Computed values

DFT-PBEsol predicts that monoclinic MnCdSe2 [Cm] (+2.25% uniaxial strain along [001]) has a length of lattice vector a of 7.193 Å, a b-axis length of 4.166 Å, a c-axis lattice parameter of 7.403 Å, a density of 5.201 g cm⁻³, a mean distance to the closest neighbouring atom of 2.523 Å and a shortest bond length from Cd to its first coordination sphere of 2.616 Å. DFT-PBEsol gives MnNiP [P-62m] (-0.8% biaxial strain in the (11-20) plane) a length of lattice vector a of 5.758 Å, a c-axis lattice parameter of 3.377 Å, a density of 7.373 g cm⁻³, a mean distance to the closest neighbouring atom of 2.228 Å, a shortest bond length from Mn to its first coordination sphere of 2.304 Å and a first-shell Mn bond distance (max.) of 2.646 Å. DFT-PBE predicts that hexagonal CuCo2La3Tm12 [P-62m] has a length of lattice vector a of 12.68 Å and a c-axis lattice parameter of 3.634 Å. DFT-PBE predicts that Ga2PSb [P-4m2] (+1.2% biaxial strain in the (001) plane) has a length of lattice vector a of 4.188 Å, a c-axis lattice parameter of 5.820 Å, a density of 4.753 g cm⁻³, a mean distance to the closest neighbouring atom of 2.509 Å, a shortest bond length from Sb to its first coordination sphere of 2.640 Å and a first-shell Sb bond distance (max.) of 2.640 Å. DFT-r2SCAN predicts that In2PSb [P-4m2] (at 3 GPa) has a length of lattice vector a of 4.327 Å, a c-axis lattice parameter of 6.145 Å, a density of 5.520 g cm⁻³, a mean distance to the closest neighbouring atom of 2.611 Å and a mean bond length between the P site and its 4 nearest neighbours of 2.566 Å. PBE+U gives tetragonal Sn9Pd7Eu2Sr2 [P-4m2] a length of lattice vector a of 4.630 Å and a c-axis lattice parameter of 22.73 Å. DFT-PBE gives rhombohedral MoK2Cl3Br3 [R3m] (-0.75% uniaxial strain along [0001]) a length of lattice vector a of 7.341 Å, a c-axis lattice parameter of 17.62 Å, a density of 3.151 g cm⁻³, a mean distance to the closest neighbouring atom of 2.714 Å, a shortest bond length from K to its first coordination sphere of 3.591 Å and a first-shell K bond distance (max.) of 3.674 Å. DFT (LDA) gives AlGaO3 [R3c] (+3.6% biaxial strain in the (0001) plane) a length of lattice vector a of 5.025 Å, a c-axis lattice parameter of 12.80 Å, a density of 5.151 g cm⁻³, a mean distance to the closest neighbouring atom of 1.912 Å, a shortest bond length from Ga to its first coordination sphere of 1.940 Å and a first-shell Ga bond distance (max.) of 2.105 Å. rev-vdW-DF2 predicts that Sn2Ge2SeTe3 [Pm] (-2.25% uniaxial strain along [100]) has a length of lattice vector a of 4.467 Å, a b-axis length of 4.299 Å, a c-axis lattice parameter of 11.97 Å, a density of 6.098 g cm⁻³, a mean distance to the closest neighbouring atom of 2.760 Å and a shortest bond length from Se to its first coordination sphere of 2.535 Å. DFT-PBEsol gives GaAlN2 [P3m1] (+1% biaxial strain in the (0001) plane) a length of lattice vector a of 3.178 Å, a c-axis lattice parameter of 15.20 Å, a density of 4.674 g cm⁻³, a mean distance to the closest neighbouring atom of 1.918 Å, a shortest bond length from N to its first coordination sphere of 1.900 Å and a first-shell N bond distance (max.) of 1.966 Å. DFT-PBEsol gives tetragonal NbTaN [P4/nmm] a length of lattice vector a of 3.122 Å, a c-axis lattice parameter of 7.911 Å, a density of 12.40 g cm⁻³, a mean distance to the closest neighbouring atom of 2.202 Å, a shortest bond length from N to its first coordination sphere of 2.201 Å and a first-shell N bond distance (max.) of 2.227 Å. DFT-PBEsol predicts that MgPb [Pmma] (+2% uniaxial strain along [010]) has a length of lattice vector a of 5.311 Å, a b-axis length of 3.610 Å, a c-axis lattice parameter of 5.303 Å, a density of 7.562 g cm⁻³, a mean distance to the closest neighbouring atom of 3.205 Å and a shortest bond length from Mg to its first coordination sphere of 3.205 Å. DFT-r2SCAN predicts that glaserite-type K3NaSe2O8 [P-3m1] has a length of lattice vector a of 5.840 Å, a c-axis lattice parameter of 7.478 Å, a density of 3.204 g cm⁻³, a mean distance to the closest neighbouring atom of 1.914 Å, a shortest bond length from Na to its first coordination sphere of 2.354 Å and a first-shell Na bond distance (max.) of 2.354 Å. In the lab, K3NaSe2O8 (P-3m1) shows a = 5.906, c = 7.552 Å (diffraction). DFT-PBE gives monoclinic HgBaOSe [Pm] a length of lattice vector a of 7.208 Å, a b-axis length of 3.928 Å, a c-axis lattice parameter of 14.33 Å, a density of 7.132 g cm⁻³, a mean distance to the closest neighbouring atom of 2.486 Å and a cell angle beta (conventional cell) of 96.52 °. DFT-PBEsol predicts that HfTiO4 [C2/m] has a length of lattice vector a of 10.80 Å, a b-axis length of 3.918 Å, a c-axis lattice parameter of 7.693 Å, a density of 6.327 g cm⁻³, a mean distance to the closest neighbouring atom of 1.945 Å and a cell angle beta (conventional cell) of 110.6 °. Experimentally, HfTiO4 (Pbcn) has a density of 7.21 g/cm³. DFT-PBE predicts that orthorhombic Fe10HoSi2 [Immm] has a length of lattice vector a of 4.732 Å, a b-axis length of 8.280 Å and a c-axis lattice parameter of 8.332 Å. DFT-PBE predicts that trigonal Ta3HfC2N2 [P3m1] (-2.4% uniaxial strain along [0001]) has a length of lattice vector a of 3.107 Å, a c-axis lattice parameter of 11.09 Å, a density of 13.85 g cm⁻³, a mean distance to the closest neighbouring atom of 2.256 Å, a shortest bond length from C to its first coordination sphere of 2.223 Å and a first-shell C bond distance (max.) of 2.294 Å. DFT-PBE gives α′-InAg3 a length of lattice vector a of 4.236 Å, a density of 9.576 g cm⁻³, a mean distance to the closest neighbouring atom of 2.995 Å, a shortest bond length from In to its first coordination sphere of 2.995 Å and a first-shell In bond distance (max.) of 2.995 Å. In experiments on InAg3 (Pm-3m), a = 4.144 Å (diffraction). DFT-PBEsol predicts that orthorhombic MgCaAsI [Pmm2] (+1.5% biaxial strain in the (001) plane) has a length of lattice vector a of 4.566 Å, a b-axis length of 4.784 Å, a c-axis lattice parameter of 6.603 Å, a density of 3.065 g cm⁻³, a mean distance to the closest neighbouring atom of 2.731 Å and a shortest bond length from I to its first coordination sphere of 3.066 Å. DFT-PBEsol predicts that monoclinic Ni3Fe5 [C2] (-4.5% uniaxial strain along [010]) has a length of lattice vector a of 4.961 Å, a b-axis length of 14.04 Å, a c-axis lattice parameter of 2.479 Å, a density of 8.758 g cm⁻³, a mean distance to the closest neighbouring atom of 2.444 Å and a shortest bond length from Fe to its first coordination sphere of 2.418 Å. DFT-PBE predicts that tetragonal CoMnBa2O6 [P4/mmm] has a length of lattice vector a of 3.901 Å, a c-axis lattice parameter of 8.167 Å, a density of 6.474 g cm⁻³ and a mean distance to the closest neighbouring atom of 2.104 Å. DFT-PBEsol predicts that hexagonal MoW6N7 [P-6m2] (+3% biaxial strain in the (11-20) plane) has a length of lattice vector a of 2.895 Å, a c-axis lattice parameter of 20.69 Å, a density of 14.70 g cm⁻³, a mean distance to the closest neighbouring atom of 2.164 Å, a shortest bond length from N to its first coordination sphere of 2.097 Å and a first-shell N bond distance (max.) of 2.759 Å. DFT-PBEsol gives α-LiAlO2 [R-3m] (-2.4% biaxial strain in the (0001) plane) a length of lattice vector a of 2.736 Å, a c-axis lattice parameter of 14.27 Å, a density of 3.549 g cm⁻³, a mean distance to the closest neighbouring atom of 1.935 Å, a shortest bond length from Li to its first coordination sphere of 2.072 Å and a first-shell Li bond distance (max.) of 2.072 Å. In experiments on unstrained LiAlO2 (α, R-3m), a = 2.799, c = 14.18 Å and the density is 3.401 g/cm³. DFT-PBEsol gives orthorhombic barium difluoride (remark: doubtful) a length of lattice vector a of 6.643 Å and a c-axis lattice parameter of 7.857 Å. DFT-PBE predicts that tetragonal BiCd2Ba2AsF2 [P4mm] (+0.5% biaxial strain in the (001) plane) has a length of lattice vector a of 4.599 Å, a c-axis lattice parameter of 9.804 Å, a density of 6.579 g cm⁻³, a mean distance to the closest neighbouring atom of 2.790 Å, a shortest bond length from Bi to its first coordination sphere of 3.008 Å and a first-shell Bi bond distance (max.) of 3.008 Å. DFT-PBEsol gives orthorhombic ordered Ta1.5Nb0.5O5 [Amm2] a length of lattice vector a of 7.131 Å, a b-axis length of 7.145 Å, a c-axis lattice parameter of 9.465 Å, a density of 5.480 g cm⁻³, a mean distance to the closest neighbouring atom of 1.865 Å and a shortest bond length from O to its first coordination sphere of 1.846 Å. DFT-PBEsol gives hexagonal close-packed elemental sodium (remark: doubtful: the k-mesh, or the interpolation on it, may be too coarse) a length of lattice vector a of 3.685 Å, a c-axis lattice parameter of 6.190 Å and a mean distance to the closest neighbouring atom of 3.685 Å. In experiments on Na (P63/mmc), a = 3.767, c = 6.154 Å (hcp A3, below 51 K). DFT-r2SCAN gives cubic AgMg2Li [Fm-3m] a length of lattice vector a of 6.625 Å, a density of 3.734 g cm⁻³, a mean distance to the closest neighbouring atom of 2.869 Å, a shortest bond length from Mg to its first coordination sphere of 2.869 Å and a first-shell Mg bond distance (max.) of 2.869 Å. DFT-PBEsol gives trigonal ordered Mg0.5Cd0.5S0.5Se0.5 [P3m1] a length of lattice vector a of 4.173 Å, a c-axis lattice parameter of 6.737 Å, a density of 4.050 g cm⁻³, a mean distance to the closest neighbouring atom of 2.497 Å, a shortest bond length from S to its first coordination sphere of 2.446 Å and a first-shell S bond distance (max.) of 2.541 Å. DFT-PBEsol gives orthorhombic ditantalum pentoxide [Pbam] (-3% biaxial strain in the (001) plane) a length of lattice vector a of 5.532 Å, a b-axis length of 11.60 Å, a c-axis lattice parameter of 3.547 Å, a density of 6.448 g cm⁻³, a mean distance to the closest neighbouring atom of 1.860 Å and a shortest bond length from O to its first coordination sphere of 1.816 Å. Measurements on unstrained Ta2O5 (orthorhombic) find a density of 8 g/cm³. DFT-PBEsol predicts that Pb2SSe [R-3m] (at 2 GPa) has a length of lattice vector a of 4.196 Å, a c-axis lattice parameter of 20.54 Å, a density of 8.359 g cm⁻³, a mean distance to the closest neighbouring atom of 2.947 Å, a shortest bond length from Se to its first coordination sphere of 3.006 Å and a first-shell Se bond distance (max.) of 3.006 Å. DFT-PBEsol predicts that tetragonal strontium aluminum niobate [P4/mmm] has a length of lattice vector a of 3.921 Å, a c-axis lattice parameter of 7.776 Å, a density of 5.433 g cm⁻³ and a mean distance to the closest neighbouring atom of 2.078 Å.